Within PBE, 4H-SiC [P63mc] (-1.2% biaxial strain in the (0001) plane) is found to have a calculated Eg^dir of 3.296 eV. In the lab, unstrained SiC (3C, F-43m) shows a smallest direct gap of 6.0 eV (298 K). trigonal TaMoS₃Se [P3m1] (+1% biaxial strain in the (0001) plane, other dimensions held) was studied in rev-vdW-DF2, where its average DOS within approximately ±0.2 eV of the Fermi level equals 0.449 states/eV per atom. Within LDA, trigonal ordered MoS₀.₅Se₀.₅Te [P3m1] (+1.5% biaxial strain in the (0001) plane) (remark: doubtful: the gap is so narrow that the bands may be crossed or inverted) is found to have a calculated Eg^dir of 0.251 eV. rhombohedral PtCrO₂ [R-3m] was studied in r2SCAN (remark: not the ground state), where its magnetization M equals 0.73 μ_B/atom. orthorhombic KBiHf₂O₆ [Amm2] was studied in GW (G0W0 from PBEsol), where its calculated Eg^dir equals 5.334 eV. Within PET-MAD-S 1.6 (machine-learned potential), cubic B₄PN₃ [P-43m] is found to have an incompressibility of 271 GPa. Within PET-OMAD-S (machine-learned potential), monoclinic ScAl₂B₅P₈ [Cm] (remark: without LO-TO splitting) is found to have a top zone-centre optical mode of 683 cm⁻¹. PdBrCl [Cc] (+2% uniaxial strain along [100], other dimensions held) was studied in rev-vdW-DF2, where its reciprocal of the direction-averaged inverse hole effective mass equals 1.890 m₀, its strain-induced change in total energy equals 0.513 meV per atom and its uniaxial stress σ (positive in tension) equals 0.509 GPa. tetragonal HfSnO₄ [P-4m2] was studied in HSE06, where its calculated energy band gap equals 3.20 eV. Within PBE, monoclinic GaAl₂BAs₄ [Cm] is found to have a lattice constant a of 27.12 angstrom, a b-axis lattice constant of 3.803 angstrom, a unit-cell parameter c of 6.721 angstrom, a theoretical density of 4.165 g/cm3, an average nearest-neighbor distance of 2.317 angstrom and a β (conventional cell) of 92.77 degrees. cubic Fe (iron) [Fm-3m] (spins ferromagnetic) was studied in PBEsol (remark: doubtful), where its magnetization M equals 0.09 μ_B/atom. In the lab, Fe (bcc, Im-3m) shows a saturation moment per atom of 2.2 μB. rhombohedral InGaS₃ [R-3] was studied in PBE, where its calculated Eg^dir equals 0.447 eV. As measured, InGaS3 (P61) has a band gap of 2.73 eV (imaging spectroscopic ellipsometry).